Q: What does r2SCAN+rVV10 give for alpha-TeO2 in P41212?
A: The density is 6.06 g cm⁻³, the signed distance to the hull of all other phases (positive above) is -64 meV/atom and the cohesive energy (E_coh) is 3.85 eV/atom.
Experimentally, TeO2 (P41212) has a density of 5.9 g/cm³ and a cohesive energy of 3.57 eV per atom (heats of formation).

Task: estimate the r2SCAN meta-GGA result for Nb3Se4 in P63/m.
Answer: E_form -1.0 eV/atom

Task: estimate the r2SCAN meta-GGA result for rhombohedral Ca3InB3O9 in R-3, No. 148.
Answer: mean atomic volume 12 Å^3/atom

Q: What does r2SCAN meta-GGA give for the (111) cubic BiCs3 surface in Fm-3m, No. 225?
A: The E_vac − E_VBM is 1.6 eV.
When BiCs3 (phase not stated) is measured, the ionisation energy is 2 eV (sum of gap and electron affinity).

Q: What does HSE06 hybrid DFT give for cubic Sc3YO6 in Ia-3, No. 206?
A: The calculated lowest direct bandgap is 5.47 eV.

Task: estimate the HSE06 hybrid DFT result for Li2HgSiO4 in I-42m.
Answer: calculated lowest direct bandgap 3.76 eV

Q: What does r2SCAN meta-GGA give for rhombohedral Au3Cs3As2 in R-3m, No. 166?
A: The mean atomic volume is 34 Å^3/atom.

Q: What does r2SCAN meta-GGA give for the (151) orthorhombic Co3FeGe surface in Cmcm, No. 63?
A: The E_vac − EF is 4.7 eV.

Q: What does r2SCAN meta-GGA give for NaRhTe2 in P-3m1?
A: The net magnetization is 0.0 μB/atom.

Task: estimate the HSE06 hybrid DFT result for Ca3PCl3 in Pm-3m.
Answer: calculated lowest direct bandgap 2.78 eV

Task: estimate the r2SCAN+U+rVV10 result for orthorhombic FeLaO3 in Pnma, No. 62.
Answer: rigidity modulus 86 GPa and Young's modulus of elasticity 223 GPa
As measured, it has a Young's modulus of 213 GPa (ceramic).

Q: What does r2SCAN+DMFT at 600 K with a fixed double counting, paramagnetic give for hexagonal Ti2Zr3Si3 in P63/mcm, No. 193?
A: The DMFT spectral gap in the paramagnetic state is 0.0 eV, the DMFT mass enhancement is 1.14, the maximum DMFT instantaneous local moment √⟨m_z²⟩ is 1.61 Bohr magnetons and the DMFT long-time local moment along one axis in the paramagnetic state, maximum over sites is 0.17 Bohr magnetons.

Q: What does a learned potential, harmonic, on a structure that the potential relaxed and DFT didn't give for orthorhombic BeZnO2 in Pna21, No. 33?
A: The lowest Γ-point optical phonon frequency from a machine-learned potential (negative if imaginary) is 133 cm-1, the highest Γ-point phonon frequency without LO-TO splitting (machine-learning potential) is 833 cm-1, the lowest phonon frequency at cell-doubling wavevectors from a machine-learning potential (negative if imaginary) is 100 cm-1, the largest imaginary phonon frequency from a machine-learning potential (given as negative, 0 if none) is 0 cm-1, the MLIP maximum phonon frequency is 958 cm-1 and the average phonon frequency from a machine-learning interatomic potential is 475 cm-1.

Q: What does r2SCAN meta-GGA give for triclinic Na2Te4O9 in P-1, No. 2?
A: The net magnetization is 0.0 μB/atom.

Task: estimate the r2SCAN meta-GGA result for trigonal Al4Hf4C7 in P-3m1, No. 164 (plane: (0 0 1), along: 1 0 0).
Answer: (001)[100] ideal shear strength 20.77 GPa and critical shear strain γc at peak stress 18 %

Q: What does diffusion Monte Carlo on cohesion (with LDA's fixed nodes, against r2SCAN) give for orthorhombic AlNaK2P2 in Ibam, No. 72?
A: The change in cohesive energy on going from DFT to diffusion QMC is 0.00 eV/atom.

Q: What does HSE06 hybrid DFT give for trigonal ordered CdTe0.8Se0.2 in P3m1, No. 156?
A: The calculated lowest direct bandgap is 1.17 eV.
In experiments on CdTe0.8Se0.2 (alloy, F-43m), the band gap is 1.43 eV (photoluminescence).

Q: What does r2SCAN meta-GGA give for the (210) FeB-type TiSi surface?
A: The E_surf is 1.6 J/m2.

Q: What does r2SCAN meta-GGA give for monoclinic Sn2MgO5 in C2/c, No. 15?
A: The net magnetization is 0.0 μB/atom.

Task: estimate the r2SCAN meta-GGA result for the (105) tetragonal Rh3Cr2 surface in I4/mmm, No. 139.
Answer: E_surf 2.1 J/m2

Task: estimate the r2SCAN meta-GGA result for trigonal CuCo2Ge2 in P3m1, No. 156 (remark: the magnetic order is undecided).
Answer: site magnetic moment (max.) 0.92 Bohr magnetons, magnetic polarization J 0.00 T, Fermi-level spin polarization magnitude 0.00 % and ferromagnetic stabilization energy relative to the lowest competing magnetic order -1 meV per magnetic atom

Q: What does r2SCAN+rVV10 give for orthorhombic AlCdAgTe3 in C2221, No. 20?
A: The rigidity modulus is 16 GPa and the Young's modulus of elasticity is 42 GPa.

Q: What does r2SCAN meta-GGA give for tetragonal CuNaO in I4/mmm, No. 139?
A: The ε∞ (r2SCAN) is 4.35.

Task: estimate the r2SCAN meta-GGA result for the (100) cubic UTlO3 surface in Pm-3m, No. 221 (remark: may be polar).
Answer: E_surf 0.9 J/m2